Simulation summary

DFT-r2SCAN gives a neutral B self-interstitial (Bᵢ) in Mn₂Rh₆B [Fm-3m] (supercell size: 36 atoms, reference: pure elements) a formation energy of -0.33 eV. DFT-PBEsol predicts that the (11-20) surface of KPrO₂ [R-3m] (d_slab = 3.6 Å) has a density of states within about 0.2 eV of the Fermi level of 1.527 states/eV per atom and a spin polarisation near the Fermi level of 94.51 %. DFT-PBEsol predicts that CdBiSb [P3m1] (remark: without LO-TO splitting) has a highest zone-center phonon of 111 cm-1. MS-B86bl predicts that the (110) surface of CaLa [P4/nmm] (10.5 Å film) (remark: doubtful: it includes the strain energy of another functional's geometry) has a surface energy of 0.59 J/m2. DFT-PBEsol predicts that a neutral Ge-on-Co antisite (site 3 of 5) in FeCo14Ge [P4/mmm] (32-atom cell, from the pure elements) has a formation energy of -0.58 eV. DFT-HSE06 gives Tl on the Al site (Tl_Al) in Ta₃Al₂C [P4₁32] (1-in-16 replacement) (remark: doubtful: it includes the strain energy of another functional's geometry) a substitution energy of 2.05 eV. rVV10 predicts that Ni on the As site (Ni_As) in AsNbO₄ [P-1] (1-in-6 replacement) has a substitution energy of 2.71 eV. DFT-r2SCAN predicts that Li₃Al₂GaS₆ [Cm] (remark: doubtful) has an electron effective mass of 0.43 m_e. vdW-DF2 gives InAl8 [I4/mmm] a density of states within about 0.2 eV of the Fermi level of 0.423 states/eV per atom. DFT-HSE06 gives a neutral O monovacancy (V_O) (site 7 of 8) in CsH₅P₂O₈ [P-1] (32-atom supercell) a calculated widest gap near the Fermi level of 7.555 eV and a calculated gap between filled and empty levels of 7.555 eV. DFT-PBEsol gives Pt on the Fe site (Pt_Fe) (next to 8 Fe) in Fe₅Al [C2/m] (1-in-20 replacement) a substitution energy of 0.04 eV. DFT (LDA) gives a (001) film of YAgS2 (about 12 Å thick (on the ordered crystal's own axes), with Te for the outermost S) an electron affinity of 4.19 eV. DFT-HSE06 gives neutral Rh on the Ge site (Rh_Ge) (3-fold site) in Ca₃Pt₂Rh₂Ge₄ [Immm] (33-atom supercell) a density of states within about 0.4 eV of the Fermi level of 0.328 states/eV per atom. DFT-PBEsol gives Sc₂CrCo₃ [C2/m] a volume of 13.3 Å³/atom. DFT-PBEsol predicts that dirubidium oxide [R-3m] has a volume of 31.6 Å³/atom. Experiment gives Rb2O (Fm-3m) a volume of 25.52 Å³/atom (diffraction). DFT-r2SCAN predicts that a neutral Al vacancy in Ag2GaAlSe4 [I-4] (32-atom cell, from the pure elements) has a formation energy of 4.71 eV. rVV10 predicts that a sheet of Bi2Sb4S4Te5 [Cm] (2 layers) has a hole mass (harmonic mean over directions) of 0.384 m_e. DFT-r2SCAN predicts that Pb on the Ag site (Pb_Ag) in AgCo₂GaF₈ [Cmmm] (1-in-4 replacement) (remark: not the ground state) has a calculated widest gap near the Fermi level of 1.156 eV and a calculated gap between filled and empty levels of 0.000 eV. DFT-HSE06 predicts that a neutral Zn monovacancy (V_Zn) (next to 4 Ag and 8 Zn) in Ag₂Zn₅Al [I4/mmm] (32-atom supercell) has a density of states within about 0.4 eV of the Fermi level of 0.252 states/eV per atom. PET-OMAD-S+D3(BJ) (machine-learned potential) gives Sb on the Te site (Sb_Te) (next to 2 Ga and 1 In) in In₄Ga₂Te₃Se₃ [Cm] (1-in-9 replacement) a substitution energy of 0.87 eV. RPA@r²SCAN predicts that Nb3S [Pm-3n] has a formation energy of -0.24 eV/atom. DFT-PBEsol predicts that In₅GaAl₂N₂P₆ [Cm] has a volume of 20.8 Å³/atom. N12 gives the (101) surface of Rh₅Zn₄Si [P4/mmm] (d_slab = 5.8 Å) a density of states within about 0.2 eV of the Fermi level of 0.829 states/eV per atom. r²SCAN+SOC gives Sb on the Pt site (Sb_Pt) in Cu3Au-type Pt₃In (1-in-24 replacement) (remark: doubtful: it includes the strain energy of another functional's geometry) a substitution energy of 0.15 eV. SG4 predicts that the (101) surface of Ir₂Rh [P4/mmm] (d_slab = 10.5 Å) has a work function of 4.80 eV. DFT-HSE06 predicts that the (110) surface of Heusler YPd₂Sn (d_slab = 7.1 Å) has a calculated band gap of 0.00 eV. As measured, bulk YPd2Sn (D0_3 (BiF3 type), Fm-3m) has a band gap of 0 eV (a metal, no gap). HISS predicts that the (001) surface of gamma-MnO2 [C2/m] (15.0 Å film) (remark: not the ground state) has an electron affinity of 6.92 eV. Measurements on MnO2 (β, P42/mnm) find an electron affinity of 5.29 eV (pyrolytic, high vacuum after heat treatment). TM predicts that As substituting for Te (site 1 of 2) in Cd3Hg3S4Te2 [P3m1] (1 in 6) has a calculated gap between filled and empty levels of 0.000 eV. DFT-HSE06 gives Zn₄SnPbGe₂As₈ [C2] an electron effective mass of 0.04 m_e. DFT-r2SCAN gives a neutral Hf self-interstitial (Hfᵢ) in HfZrInAl [P4mm] (32-atom supercell) a density of states within about 0.4 eV of the Fermi level of 0.615 states/eV per atom. DFT (LDA) gives a two-dimensional crystal of InSbSe₃ [P3m1] (thickness 1 layer) (remark: doubtful) an electron affinity of 4.62 eV. DFT-PBEsol predicts that the (100) surface of Mg₂Pd₅Al [Pbam] (d_slab = 5.4 Å) has a work function of 4.06 eV.